Computed values

Crystal & Symmetry & System & Functional & Remark & Result & measured \\
\hline
orthorhombic VCuRb$_{2}$S$_{4}$ & No. 70 & - & optB86b-vdW & - & lattice constant a 5.416 Å; lattice constant b 13.205 Å; lattice constant c 23.185 Å & a = 5.448, b = 13.31, c = 23.431 Å (X-ray diffraction, on the paper's own axes) \\
D024 Pd$_{3}$Hf & - & - & r2SCAN, corrected for spin-orbit coupling & - & energy of formation -0.88 eV per atom & formation enthalpy = -354 kJ/mol (powder, direct synthesis calorimetry) \\
CdI2-type GeI$_{2}$ & - & structure from r2SCAN with the rVV10 vdW correction & an optimally tuned hybrid with spin-orbit coupling & - & theoretical least direct gap 2.75 eV & band gap = 2.59 eV (optical measurement) \\
cubic EuB$_{6}$ & No. 221 & - & B3LYP & - & net moment 1.00 μB per atom & saturation moment per atom = 1 μB (cubic hexaboride) \\
zircon (ZrSiO$_{4}$) & - & - & SCAN & - & elastic constant C33 484 GPa; elastic constant C44 105 GPa; elastic constant C66 44.9 GPa & C33 = 489.6 GPa (zircon), C44 = 113.6 GPa (zircon, single crystal, set iii of three), C66 = 48.5 GPa (zircon) \\
orthorhombic SnSr$_{2}$S$_{3}$F$_{2}$ & No. 62 & at the r2SCAN geometry & B3LYP & - & theoretical least direct gap 3.52 eV & - \\
BaCoF4 & Cmc21 & - & r2SCAN+U & - & spin moment of Co 2.61 μB & ordered moment = 3.4 μB (for Co, 4.7 K) \\
rutile MnF2 & P42/mnm & - & revPBE+D3 & D3 may have made this false; the highest polar mode's & TO phonon at Γ 337 cm⁻¹ & - \\
B1 LaN & - & - & vdW-DF2 & - & volume 19.8 Å³ per atom & volume = 18.50 Å³/atom (diffraction) \\
tetragonal Li$_{2}$B$_{4}$O$_{7}$ & No. 110 & - & vdW-DF2 & - & elastic constant C33 43.8 GPa; elastic constant C44 54.4 GPa; elastic constant C66 52.2 GPa & C33 = 55.4 GPa (tetragonal), C44 = 57.3 GPa (tetragonal), C66 = 46.4 GPa (tetragonal) \\
orthorhombic FeTmO$_{3}$ & No. 62 & - & PBE0 & - & electronic permittivity 4.89 & - \\
1T-CrTe$_{2}$ & No. 164 & - & vdW-DF3-opt2 & - & lattice constant a 3.795 Å; lattice constant c 6.046 Å & a = 3.79, c = 6.1 Å (1T, quoted from earlier experiment) \\
orthorhombic CrCs$_{2}$O$_{4}$ & No. 62 & - & HSEsol & - & energy of formation -1.93 eV per atom & formation enthalpy = -341.57 kcal/mol, or -2.116 eV/atom (298 K) \\
vacancy-ordered double perovskite SnRb$_{2}$Br$_{6}$ & - & - & optB86b-vdW & - & volume 33.4 Å³ per atom & - \\
cubic Os$_{2}$KO$_{6}$ & No. 227 & - & HSEsol & - & volume 13.9 Å³ per atom & volume = 14.25 Å³/atom (diffraction) \\
calcite-type VBO3 & R-3c & - & rev-vdW-DF2 & - & volume 8.9 Å³ per atom & volume = 8.64 Å³/atom (diffraction) \\
orthorhombic NaB$_{15}$ & No. 74 & - & HSEsol & - & volume 7.8 Å³ per atom & volume = 7.92 Å³/atom (diffraction) \\
monoclinic AuRbCl$_{4}$ & No. 15 & - & PBE & - & volume 32.8 Å³ per atom & volume = 29.33 Å³/atom (diffraction) \\
Y2Fe14B & P42/mnm & - & r2SCANh & - & spin moment of Y 0.46 μB; spin moment of Fe 3.11 μB; spin moment of B 0.29 μB & ordered moment = 2.33 μB (for Fe, 20 K, 8j2 site, neutron diffraction) \\
ZrSnS3 & Pnma & - & revPBE+D3 & the highest polar mode's & TO phonon at Γ 343 cm⁻¹ & - \\
hexagonal Fe$_{2}$Ta & No. 194 & - & BEEF-vdW, with its ensemble's spread & - & energy of formation -0.16 eV per atom & formation enthalpy = -13.8 kcal/mol (298 K) \\
orthorhombic ScGdS$_{3}$ & No. 62 & - & PBE0 & - & theoretical band gap 3.52 eV & band gap = 2.1 eV (optical band gap) \\
monoclinic K$_{2}$SiO$_{3}$ & No. 14 & - & PET-MAD (a learned potential that was trained on r2SCAN), at its own relaxed structure and not DFT's & - & volume 16.7 Å³ per atom & volume = 16.80 Å³/atom (diffraction) \\
monoclinic SnCu$_{2}$S$_{3}$ & No. 9 & - & r2SCAN+rVV10 & - & theoretical band gap 0.00 eV & - \\
YNiSi3 & Cmmm & - & PBE0 & - & lattice constant a 3.908 Å; lattice constant b 20.903 Å; lattice constant c 3.935 Å & a = 3.93, b = 21.021, c = 3.96 Å (single crystal, single-crystal X-ray diffraction, on the paper's own axes) \\
mullite-type Ga$_{4}$Bi$_{2}$O$_{9}$ & - & - & rev-vdW-DF2 & - & isotropic shear modulus 51.2 GPa; isotropic Young's modulus 130 GPa; isotropic Poisson's ratio 0.265; elastic constant C11 123 GPa; elastic constant C12 69.1 GPa; elastic constant C13 54.1 GPa & - \\
monoclinic NiPS$_{3}$ & No. 12 & structure from r2SCAN with the rVV10 vdW correction & LC-ωPBE & - & theoretical band gap 7.77 eV & optical gap = 1.8 eV (roughly, the onset of absorption above weak d–d peaks, between 10 and 400 K, by spectroscopic ellipsometry, on a single crystal) \\
alpha-quartz-type GaAsO4 & P3121 & - & HSE06 & - & bulk modulus 35 GPa & - \\
cubic SiP$_{2}$O$_{7}$ & No. 205 & - & AM05 & - & lattice constant a 7.706 Å & a = 7.475 Å (cubic) \\
hexagonal Be & No. 194 & - & r2SCAN+D3 & - & bulk modulus 130 GPa & bulk modulus = 119 GPa (isothermal) \\
bismuthinite (Bi2S3) & Pnma & - & r2SCAN+rVV10 & the highest of several in any direction & LO phonon at Γ 305 cm⁻¹ & - \\
hauerite (MnS$_{2}$) & - & - & B3LYP & - & energy of formation -0.77 eV per atom & formation enthalpy = -53.5 kcal/mol (298 K) \\